- Ti3MoN2 [Imm2], (100) surface plane, t_film = 4.1 Å: PBEsol vacuum work function 3.5 eV
- HfB2 (hafnium diboride) [Cmmm]: PET-OMAD-S (machine-learned potential) V/N 10 Å^3/atom [lab value: HfB2 (P6/mmm): volume = 9.90 Å³/atom (diffraction)]